ordered In0.25Ga0.25Al0.5As0.5Sb0.5 in Pm, No. 6, (001) plane strained biaxially by +2.4% by r2SCAN+rVV10 => calculated bandgap energy 0.00 eV
ordered PtGe0.25Si0.75 in Pm, No. 6 by PW91 => density of states within about 0.2 eV of the Fermi energy 0.230 states/eV per atom
trirutile Ta2VO6 by PBE+U => volume per atom 12.0 Å³ per atom [experiment: volume 11.05 Å³/atom (diffraction)]
Al3P2As in P3m1 by SCAN => hole eff. mass (directional harmonic avg.) 0.335 m0
Ti3Ag in Pm-3m, No. 221, (001) plane strained biaxially by +1% by DFT-PBE (remark: doubtful) => magnetization M 0.24 μB/atom
ordered In0.5Al0.5As in Pmn21, No. 31 by HSE06@PBE => calculated bandgap energy 1.30 eV
SnGeSi10 in Cm, No. 8, +2.4% (001) biaxial strain, out-of-plane dimension fixed by SevenNet-0 (machine-learned potential) => strain energy 13.37 meV per atom, average in-plane normal stress (+ tensile, − compressive) 3.893 GPa
ordered Zr0.5Ti0.5O2 in Cmmm, No. 65 by DFT-PBEsol => calculated Eg^dir 2.117 eV [experiment: Zr0.5Ti0.5O2 (alloy, Pbcn): band gap 3.65 eV (diffuse reflectance at room temperature)]
GaBS2 in P-6m2, No. 187, (0001) plane strained biaxially by +2.4% by rev-vdW-DF2 => calculated Eg^dir 2.020 eV
B3NAs2 in P3m1, No. 156 by PET-OMAD-S (machine-learned potential) => volume per atom 11.1 Å³ per atom
PtGe2 in Pnnm by DFT-PBE => volume per atom 18.6 Å³ per atom [experiment: volume 17.39 Å³/atom (diffraction)]
SnPbSi6 in R3m by DFT (LDA) => wavenumber of the lowest-lying optical phonon at the Brillouin zone centre (negative if imaginary) 61.50 cm⁻¹
ordered Mg0.2Zn0.8O in R3m, No. 160, (0001) plane strained biaxially by +1% by PBEsol+D3(BJ) => hole eff. mass (directional harmonic avg.) 0.527 m0
Co2PdNi2 in R-3m, No. 166 by EAM (force field) => volume per atom 12.0 Å³ per atom
cubic PbVO3 in Pm-3m, No. 221 by DFT-PBE (remark: doubtful) => density 8.599 g/cm³
L10 NiFe, -0.75% strain applied along the [001] axis by DFT (LDA) => density of states within about 0.2 eV of the Fermi energy 0.701 states/eV per atom, average Fermi velocity 4.064 10⁵ m/s, spin polarization P close to the Fermi level -34.99 %, largest atomic spin magnetic moment 2.559 μ_B [experiment: unstrained Fe0.5Ni0.5 (alloy, Fm-3m): ordered moment 2.54 μB (single crystal, for Fe, 300 K, disordered, neutron scattering)]
MgAgCdSn in F-43m by PET-OMAD-S (machine-learned potential) => wavenumber of the lowest-lying optical phonon at the Brillouin zone centre (negative if imaginary) 64.08 cm⁻¹
nickelous bromide (NiBr2), two-dimensional (2D) nanosheet by DFT-HSE06 => EA 3.86 eV
orthorhombic lithium magnesium nitride, -4.5% (100) biaxial strain, out-of-plane dimension fixed by DFT-PBEsol => strain energy 37.83 meV per atom, average in-plane normal stress (+ tensile, − compressive) -13.99 GPa
hexagonal close-packed nickel, at 4.5 GPa by AM05 => magnetization M 0.59 μB/atom [experiment: Ni (Fm-3m) at ambient pressure: saturation moment per atom 0.6 μB (bulk value)]
Cs4SnO4 in C2/c, No. 15 by DFT-r2SCAN => calculated bandgap energy 2.85 eV
KGaSe2 in I-42d, No. 122, (001) plane strained biaxially by +0.8% by PET-MAD-S 1.6 (machine-learned potential) => volume per atom 29.0 Å³ per atom
ordered MgSn0.5Ge0.5O3 in Cm, No. 8, +1.6% (100) biaxial strain, out-of-plane dimension fixed by MACE-MPA-0 (machine-learned potential) => strain energy 5.178 meV per atom, average in-plane normal stress (+ tensile, − compressive) 4.079 GPa
LiNiGe in Pnma, No. 62 by DFT-PBE => magnetization M 0.00 μB/atom